Simulation summary

When CuAu-ordered Ga2SbAs (P-4m2) (+0.5% biaxial strain in the (001) plane) is calculated with RPBE+SOC, the energy relative to the unstrained cell is 0.356 meV/atom and the mean in-plane stress, positive in tension is 0.408 GPa.
We ran DFT-PBE on monoclinic Li4 Mn3 Nb3 O16 Te2 (Cm) (+2.4% uniaxial strain along [010], other dimensions held) (remark: not the ground state) and found that its computed band gap is 0.42 eV.
We ran DFT-PBEsol on hcp Pd (-1% biaxial strain in the (10-10) plane) and found that its lowest optical phonon at the zone centre (negative if imaginary) is 69.83 cm⁻¹.
When TaMnC (I-4m2) is calculated with DFT-r2SCAN (remark: not the ground state), the magnetic moment is 0.83 μB per atom.
We ran EAM (force field) on TaW (Cmmm) (-4.5% uniaxial strain along [010]) and found that its energy relative to the unstrained cell is 30.66 meV/atom and its uniaxial stress, positive in tension is -12.50 GPa.
When hexagonal Br2 P1 Pb1 Sc1 (P-6m2) (at 1.5 GPa) is calculated with HSEsol, the computed band gap is 1.44 eV.
We ran Stillinger-Weber (force field) on CdZnTe2 (R3m) and found that its volume is 31.0 Å³ per atom.
When rhombohedral As3 Ga1 In3 P1 (R3m) is calculated with PET-OMAD-S+D3(BJ) (machine-learned potential), the volume is 25.4 Å³ per atom.
We ran DFT-PBEsol on a two-dimensional (2D) nanosheet of Ga1 In3 S4 (-1% biaxial strain in its plane) (remark: doubtful) and found that its shortest distance from Ga to its first shell of neighbours is 2.344 Å.
We ran DFT-r2SCAN on a sheet of HfSeTe (+0.75% biaxial strain in its plane) and found that its electron affinity is 4.68 eV.
Experimentally, Ba2MnMoO6 (Fm-3m) has an ordered moment of 3.87 μB (for Mn, in a non-collinear model, at 1.5 K, by neutron diffraction, on a powder). When Ba2MnMoO6 (I4/mmm) is calculated with DFT-r2SCAN (remark: not the ground state), the largest spin moment on one atom is 4.146 μB.
When orthorhombic Hf1 Nb1 Si4 W2 (Pmm2) is calculated with DFT-r2SCAN, the volume is 15.8 Å³ per atom.
When CdI2-type SiS2 (P-3m1) is calculated with DFT-PBE, the computed band gap is 1.34 eV.
When hexagonal In2 S1 Se1 (P-6m2) (-2% biaxial strain in the (0001) plane) is calculated with r²SCAN+rVV10, the volume is 27.3 Å³ per atom.
When I1 Tl1 (Cmcm) is measured, the band gap is 2.87 eV (single crystal, 2 K, polarised reflectance). When cubic I1 Tl1 (Fm-3m) is calculated with DFT-HSE06, the computed smallest direct gap is 2.435 eV.
When a two-dimensional (2D) nanosheet of Mo2 Se1 Te3 is calculated with DFT (LDA), the computed smallest direct gap is 1.126 eV.